Simulation summary

Mo2S3Se [P21/m], -2.4% (001) biaxial strain
functional: r2SCAN+D3(BJ)
cell volume per atom: 18 Å3/atom

WPt3SSe7 [P3m1]
functional: DFT (LDA)
cell volume per atom: 20 Å3/atom

C14 TiMn2, -0.75% (0001) biaxial strain
functional: DFT (r2SCAN)
cell volume per atom: 12 Å3/atom
experiment: unstrained TiMn2 (P63/mmc): volume = 13.27 Å³/atom (diffraction)

CuGaW2O8 [P2], -1.5% (001) biaxial strain
functional: PET-MAD-S 1.6+D3(BJ) (machine-learned potential)
cell volume per atom: 10 Å3/atom

LaYGa2O6 [R32]
functional: PET-OMat-S (machine-learned potential)
cell volume per atom: 12 Å3/atom

TaWCo6 [P-6m2]
functional: EAM (force field)
cell volume per atom: 12 Å3/atom

hexagonal niobium diboride
functional: SevenNet-l3i5 (machine-learned potential)
cell volume per atom: 9 Å3/atom

SnPtS4 [C2/m], +1.5% (001) biaxial strain
functional: PBE+D3(BJ)
cell volume per atom: 21 Å3/atom

CsScCl3 [P63/mmc]
functional: DFT-PBE
cell volume per atom: 30 Å3/atom
experiment: volume = 28.28 Å³/atom (diffraction)

MoFeCuIn [P4mm]
functional: DFT-PBEsol
cell volume per atom: 15 Å3/atom

2H-gallium arsenide
functional: DFT-PBEsol
cell volume per atom: 23 Å3/atom
experiment: GaAs (F-43m): volume = 22.59 Å³/atom (diffraction)

YGa2InN4 [Pmm2]
functional: DFT-PBE
cell volume per atom: 12 Å3/atom

HfVCSi [R3m]
functional: PET-OMat-S (machine-learned potential)
cell volume per atom: 14 Å3/atom

WP2 [C2/m], at 6 GPa
functional: DFT (r2SCAN)
cell volume per atom: 14 Å3/atom
experiment: WP2 (C2/m) at ambient pressure: volume = 14.60 Å³/atom (diffraction)

yttrium fluoride [Fm-3m]
functional: SevenNet-l3i5 (machine-learned potential)
cell volume per atom: 11 Å3/atom
experiment: YF3 (Pnma): volume = 11.95 Å³/atom (diffraction)

ZrTaCN [P4/mmm], +0.8% uniaxial strain along [001]
functional: DFT-PBEsol
cell volume per atom: 11 Å3/atom

CdHgSe2 [P3m1], -0.5% (0001) biaxial strain
functional: DFT-PBEsol
cell volume per atom: 29 Å3/atom

TiTaAl2 [P4/mmm]
functional: PET-OMAD-S (machine-learned potential)
cell volume per atom: 16 Å3/atom

MnZn4 [Im-3m], uniaxial [001] strain of +1%
functional: PET-OMat-S (machine-learned potential)
remark: not the ground state
cell volume per atom: 19 Å3/atom

Ni4AlSi [P-6m2]
functional: DFT-PBE
cell volume per atom: 11 Å3/atom

antimony [Pm-3m], relaxed from Pm-3m
functional: DFT-PBEsol
cell volume per atom: 29 Å3/atom
experiment: volume = 31.55 Å³/atom (diffraction)

Al8Te2Se5S [Pm], uniaxial [100] strain of +4.5%
functional: PBE+D3(BJ)
cell volume per atom: 26 Å3/atom

YScGa4N6 [Cm]
functional: DFT-PBEsol
cell volume per atom: 13 Å3/atom

PtAg [Pm]
functional: EAM (force field)
cell volume per atom: 15 Å3/atom

Ba3Mg2Hf3As10 [Amm2]
functional: DFT-PBE
cell volume per atom: 25 Å3/atom

GaAlO3 [Cm], -1% (001) biaxial strain
functional: DFT-PBE
cell volume per atom: 10 Å3/atom

Sr2ZrTiO6 [Amm2], initial symmetry: Cm (No. 8)
functional: rigid-ion Morse (force field)
remark: doubtful
cell volume per atom: 13 Å3/atom

ice VIII (H2O) [I41/amd], +0.5% biaxial strain in the (001) plane
functional: revPBE+D3
cell volume per atom: 6 Å3/atom
experiment: unstrained H2O (I41/amd): volume = 6.20 Å³/atom (diffraction)

cubic cesium antimonide
functional: DFT (r2SCAN)
cell volume per atom: 49 Å3/atom

Lu2Ge2O5 [P-3m1], at 2 GPa
functional: DFT-PBEsol
cell volume per atom: 14 Å3/atom

palladium diphosphide [C2/c]
functional: DFT (r2SCAN)
cell volume per atom: 17 Å3/atom

Ta3NbO10 [Pm]
functional: DFT-PBEsol
cell volume per atom: 14 Å3/atom